## MnGe₂O₆ (space group Pnnm)
HSE06 results
calculated min. direct gap: 2.91 eV
bandgap calculated with spin–orbit coupling (SOC): 2.91 eV

## GaAlTeO₆ (space group P4₂nm)
HSE06 results
calculated min. direct gap: 3.84 eV
bandgap calculated with spin–orbit coupling (SOC): 3.85 eV
crystallographic density Dx: 5.94 g/cm^3
energy above the lowest-energy combination of other phases: 3 meV/atom

## Al₂HfTi₂O₉ (space group R-3c)
r2SCAN results
calculated min. direct gap: 3.71 eV

## Li₂Ti₃Pt₂AuAl₃ (space group Imm2)
HSE06 results
calculated min. direct gap: 1.40 eV
bandgap calculated with spin–orbit coupling (SOC): 1.37 eV
crystallographic density Dx: 8.12 g/cm^3
energy above the lowest-energy combination of other phases: 23 meV/atom

## CsCu₃O₂ (space group P-3m1)
HSE06 results
calculated min. direct gap: 2.93 eV

## ordered Ge₀.₂₅Si₀.₇₅C (space group Pmn2₁)
HSE06 results
calculated min. direct gap: 3.49 eV

## Cs₂Cd₇SnSe₁₀ (space group C2/c)
HSE06 results
calculated min. direct gap: 1.82 eV

## MgBe₄Se₄S (space group R3m)
HSE06 results
calculated min. direct gap: 4.57 eV

## Si₂O₃Br₂ (space group R3)
HSE06 results
calculated min. direct gap: 6.15 eV
bandgap calculated with spin–orbit coupling (SOC): 5.97 eV

## ZnSiSb₂ (space group I-42d)
HSE06+D3 results
calculated min. direct gap: 1.40 eV
crystallographic density Dx: 5.32 g/cm^3

## LiAg2PO4 (space group Pmn21)
HSE06 results
calculated min. direct gap: 2.90 eV
crystallographic density Dx: 5.20 g/cm^3
energy above the lowest-energy combination of other phases: 16 meV/atom

## LiTaFeGe (space group F-43m)
r2SCAN+rVV10 results
calculated min. direct gap: 1.89 eV

## LaAlN₂ (space group P3₁21)
HSEsol results
calculated min. direct gap: 3.94 eV
crystallographic density Dx: 5.65 g/cm^3
energy above the lowest-energy combination of other phases: -4 meV/atom

## chalcopyrite silver aluminium sulfide (space group I-42d)
HSE06 results
calculated min. direct gap: 3.16 eV
bandgap calculated with spin–orbit coupling (SOC): 3.12 eV
crystallographic density Dx: 3.86 g/cm^3
energy above the lowest-energy combination of other phases: -93 meV/atom
experiment: band gap = 3.13 eV (chalcopyrite), density = 3.94 g/cm³ (chalcopyrite)

## Pd2HfS4 (space group I41/a)
r2SCAN results
calculated min. direct gap: 0.83 eV

## Al₆WO₁₂ (space group R-3)
HSE06 results
calculated min. direct gap: 4.46 eV
bandgap calculated with spin–orbit coupling (SOC): 4.13 eV

## LaSi₃N₅ (space group P2₁2₁2₁)
HSE06 results
calculated min. direct gap: 4.80 eV
experiment: optical gap = 4.5 eV (as the onset of absorption, at an unstated temperature, by diffuse reflectance)

## HgSe₃ (space group C2)
HSE06 results
calculated min. direct gap: 1.76 eV

## RbMgAsO₄ (space group P2₁/m)
HSE06 results
calculated min. direct gap: 5.58 eV
crystallographic density Dx: 3.21 g/cm^3
energy above the lowest-energy combination of other phases: 29 meV/atom

## SrGe2O5 (space group P-1)
PBE0 results
calculated min. direct gap: 5.13 eV
crystallographic density Dx: 5.41 g/cm^3
energy above the lowest-energy combination of other phases: 24 meV/atom

## Al₂Si₇C₇N₂ (space group Pmn2₁)
HSE06 results
calculated min. direct gap: 2.28 eV

## palladium dioxide (PdO₂) (space group Pa-3)
HSE06 results
calculated min. direct gap: 1.15 eV

## Cd3Ga2Ti3O12 (space group P1)
r2SCANh results
calculated min. direct gap: 3.98 eV
bandgap calculated with spin–orbit coupling (SOC): 3.96 eV
crystallographic density Dx: 6.34 g/cm^3
energy above the lowest-energy combination of other phases: 80 meV/atom

## OsBeGe (space group P4/nmm)
HSE06 results
calculated min. direct gap: 0.94 eV
bandgap calculated with spin–orbit coupling (SOC): 0.50 eV

## NF3 (space group Pa-3)
HSE06 results
calculated min. direct gap: 9.20 eV

## M'-yttrium tantalate (space group P2/c)
HSE06 results
calculated min. direct gap: 6.12 eV
bandgap calculated with spin–orbit coupling (SOC): 5.69 eV
experiment: optical gap = 5.1 eV (at an unstated temperature, from absorption and luminescence, on a powder); YTaO4 (C2/c): band gap = 5.0 eV (transmittance)

## Cu2ZnSnSe2S2 (space group Fmm2)
HSE06 results
calculated min. direct gap: 0.84 eV

## 2H-CuAlO2 (space group P63/mmc)
r2SCAN+U results
calculated min. direct gap: 3.44 eV

## B₇O₆N₃ (space group Cm)
HSE06 results
calculated min. direct gap: 5.33 eV

## antimony sulfide (Sb₂S₃) (space group Pnma)
HSE06+D3 results
calculated min. direct gap: 1.68 eV
crystallographic density Dx: 4.91 g/cm^3
experiment: smallest direct gap = 1.72 eV (single crystal, direct, optical absorption), density = 4.6 g/cm³ (black, 298 K)

## Mg3IrO6 (space group R-3)
HSE06 results
calculated min. direct gap: 1.94 eV

## NaAuS (space group Ccc2)
PBEsol results
calculated min. direct gap: 2.39 eV